Calculated properties

According to r2SCAN, ordered Ga0.5Al0.5N (space group Pmc21) has a heat of formation of -1.14 eV per atom.

According to r2SCAN, Ni2Mn (space group I41/amd) has a heat of formation of -0.19 eV per atom.

At the r²SCAN0 level, Bi2Sr4O (space group I4mm) shows a heat of formation of -1.78 eV per atom.

According to r2SCAN, GaPt5Mn2 (space group Pbam) has a heat of formation of -0.66 eV per atom.

According to r2SCAN, Al8Cr4Tb (space group I4/mmm) has a heat of formation of -0.31 eV per atom.

According to r2SCAN, In2Pd (space group Fm-3m) has a heat of formation of -0.48 eV per atom.

At the r2SCAN level, Pd2Ti3 (space group I4/mmm) shows a heat of formation of -0.48 eV per atom.

At the HSE06+D3 level, Cd2ZnSe3 (space group Cmc21) shows a heat of formation of -0.73 eV per atom.

According to r²SCAN+rVV10, SnHgCuAgS4 (space group I-4) has a heat of formation of -0.35 eV per atom.

At the r2SCAN level, Ru2FeSn (space group Fm-3m) shows a heat of formation of -0.10 eV per atom.

At the r2SCAN level, zircon-type ZrSiO4 shows a heat of formation of -3.42 eV per atom. In experiments on it, the formation enthalpy is -2033.4 kJ/mol, or -3.5125 eV/atom (zircon, 298 K).

According to r²SCAN+rVV10, Tl2TeBr4 (space group I4/mmm) has a heat of formation of -0.66 eV per atom.

At the r2SCAN level, Ni4ZnAl3 (space group Pmmm) shows a heat of formation of -0.57 eV per atom.

According to r²SCAN+rVV10, Mg2SnSiN4 (space group I-42m) has a heat of formation of -0.92 eV per atom.

According to r²SCAN+rVV10, Th2Cs2Se5 (space group Cmce) has a heat of formation of -1.92 eV per atom.

According to r²SCAN+rVV10, KGe3As3 (space group Pnma) has a heat of formation of -0.25 eV per atom.

At the HSE06+D3 level, ordered ZnSe0.8S0.2 (space group R3m) shows a heat of formation of -0.85 eV per atom.

At the r2SCAN level, Co2FeEr2 (space group Immm) shows a heat of formation of -0.16 eV per atom.

According to r2SCAN, ordered Rb0.75Li0.25Pb (space group Cmcm) has a heat of formation of -0.37 eV per atom.

According to r²SCAN+D4, C14S4F8 (space group P21/c) has a heat of formation of -0.44 eV per atom.

According to r²SCAN+rVV10, CaMgSi (calcium magnesium silicide) (space group Pnma) has a heat of formation of -0.51 eV per atom.

According to r2SCAN, PtFe4 (space group I4/mmm) has a heat of formation of -0.14 eV per atom.

At the HSE06 level, orthorhombic distrontium silicide shows a heat of formation of -0.40 eV per atom. Experimentally, Sr2Si (Pnma) has a formation enthalpy of -119.1 kJ/mol (powder, 298 K, Knudsen effusion mass spectrometry and weight loss).

At the r²SCAN+rVV10 level, zinc-blende indium monoarsenide shows a heat of formation of -0.36 eV per atom. When it is measured, the formation enthalpy is -57.7 kJ/mol, or -0.299 eV/atom (zincblende, 300 K).

At the HSE06 level, RuGd3O7 (space group Cmc21) shows a heat of formation of -2.79 eV per atom.

At the r2SCAN level, Al2SiTe (space group I-42d) shows a heat of formation of -0.20 eV per atom.

According to r2SCAN, Pd5Mg2 (space group C2/m) has a heat of formation of -0.50 eV per atom.

At the HSE06 level, Pt2CoK2S4 (space group Fmmm) shows a heat of formation of -0.87 eV per atom.

At the r²SCAN+rVV10 level, CaB4O6F2 (space group P-1) shows a heat of formation of -2.97 eV per atom.

At the r2SCAN level, Hf3GeN (space group Cmcm) shows a heat of formation of -1.22 eV per atom.

According to r2SCAN, Ir4Fe (space group I4/m) has a heat of formation of -0.08 eV per atom.

According to r2SCAN, KLiBeO2 (space group C2/c) has a heat of formation of -2.19 eV per atom.